Computed values

[v2-sregTM] CaRhSb2 (space group P4/nmm), (101) surface, 7.9 Å film (remark: doubtful): density of states N(E) averaged over approximately EF ± 0.2 eV = 0.248 states/eV per atom
[DFT (PBEsol)] Mg3Pb4S7 (space group R-3m), neutral lead vacancy (site 2 of 2), 42-atom cell: density of states N(E) averaged over approximately EF ± 0.4 eV = 0.218 states/eV per atom
[r²SCAN+SOC] Cs4BeP2 (space group R-3m), (11-20) surface plane, 12.0 Å film (remark: doubtful: it includes the strain energy of another functional's geometry): E_surf = 0.3 J/m2
[DFT (r2SCAN)] KFeO2 (space group I-42d), Pb substituting for Fe, 1 in 8: substitution energy E_sub = 2.8 eV
[vdW-DF-cx] Sr6SnGeO2 (space group Imm2) (remark: doubtful: it includes the strain energy of another functional's geometry): heat of formation = -1.6 eV/atom
[r²SCAN+SOC] RuZn3Cd3 (space group C2/m) (remark: doubtful: it includes the strain energy of another functional's geometry): energy relative to the composition-weighted average of RuZn6 and RuCd6 in their Fm-3m forms = 74.97 meV atom⁻¹
[SevenNet-0 (machine-learned potential)] Y2Sb (space group I4/mmm): elastic stiffness constant C44 = 18.30 GPa, νH = 0.345, isotropic aggregate VP = 3.886 km/s, aggregate shear-wave velocity VS = 1.889 km/s, θD from the mean sound velocity = 207.0 K
[hybrid DFT (HSE06)] La2ScPd4Sb3 (space group P-4m2): density of states N(E) averaged over approximately EF ± 0.4 eV = 0.378 states/eV per atom, shear modulus (VRH average) = 22.42 GPa, Young's modulus (Voigt–Reuss–Hill average) = 62.26 GPa, elastic stiffness constant C11 = 136.2 GPa, elastic stiffness constant C12 = 61.44 GPa, elastic stiffness constant C13 = 77.80 GPa
[r²SCAN+rVV10] Sn3Se4 (space group R-3m), neutral O interstitial, 28-atom cell: largest atomic shift in the host crystal = 0.598 Å
[r²SCAN-L] TaIrAl2 (space group P4/mmm): density of states N(E) averaged over approximately EF ± 0.4 eV = 0.260 states/eV per atom
[DFT (r2SCAN)] Zr2AgAl2 (space group P4/mbm), neutral silver-on-zirconium antisite, 40-atom cell, from the pure elements: E_f = 1.8 eV
[r²SCAN+rVV10+SOC] Cs2ThI6 (space group P-3m1): calculated width of the largest electronic gap close to EF = 3.417 eV, calculated HOMO-LUMO energy gap ΔEHL = 3.417 eV
[DFT (PBEsol)] AgCuAl2S4 (space group I-42m), (100) surface plane, 8.0 Å film: CBM depth below vacuum = 5.1 eV
[DFT (PBEsol)] LaNiO6At (space group P312), Ba substituting for La, 1 in 6: substitution energy E_sub = 2.6 eV
[DFT (r2SCAN)] Ta3Te2Se4 (space group Cm) (remark: doubtful: it includes the strain energy of another functional's geometry): energy relative to the composition-weighted average of TaTe2 and TaSe2 in their C2/m forms = 6.067 meV atom⁻¹
[mTASK] rutile MgF2 (space group P42/mnm), (110) surface, 16.4 Å film (remark: doubtful: the result may have an error that comes from the set-up or the analysis): calculated band gap = 9.2 eV; vs expt.: bulk MgF2 (P42/mnm): band gap = 12.4 eV (reflectance)